First-principles data

- In4S2Te3Se (P1), +2% biaxial strain in the (010) plane, other dimensions held: SCAN+rVV10 calculated smallest direct gap 1.282 eV
- Zr5TaIr2 (P-4m2), at the lattice parameters of Ti5TaIr2: TM D(E) averaged from about 0.2 eV below to about 0.2 eV above EF 0.861 states/eV per atom
- YRhSe (F-43m): PBEsol polycrystalline longitudinal sound velocity 4.682 km/s, shear sound speed (polycrystalline) 2.278 km/s, θD^el 279.9 K
- ilmenite-type nickel titanate, +4.5% uniaxial deformation along [1-100]: HSE06 (remark: not the ground state) magnetization M 0.40 μB/atom [measured: unstrained NiTiO3 (R-3): saturation moment per atom 0.446 μB (in a saturating field, 1.5 K, pulsed-field magnetisation)]
- Au2HPS4 (P1), under biaxial strain of +3% in the (001) plane, other dimensions fixed: SOGGA11-X calculated smallest direct gap 5.146 eV
- LiIrSe2 (P-3m1): r²SCAN+D3(BJ)-ATM (remark: doubtful) average high-frequency dielectric constant 12.81, zero-frequency electronic refractive index (directional average) 3.579
- Y2IrSi (Amm2), -1% uniaxial strain along [001]: HISS D(E) averaged from about 0.2 eV below to about 0.2 eV above EF 0.444 states/eV per atom, Fermi velocity averaged over the Fermi surface 4.101 10⁵ m/s, strain-induced change in total energy 0.584 meV/atom, uniaxial stress (+ tensile, − compressive) -0.888 GPa
- Sr2AlVO6 (Fm-3m): HSE06 cell volume per atom 10.9 A^3/atom
- Pb7Si (P-43m): HSE06 D(E) averaged from about 0.2 eV below to about 0.2 eV above EF 0.199 states/eV per atom
- ZrO2 (zirconia) (Pnma): HISS+SOC calculated smallest direct gap 6.700 eV [measured: ZrO2 (monoclinic, P21/c): smallest direct gap 5.3 eV (electron energy loss spectroscopy)]
- Li3PTeSe3 (Cm): PBEsol K0 27 GPa
- Tl6AsPO8 (P3): MACE-MPA-0 (machine-learned potential) cell volume per atom 23.4 A^3/atom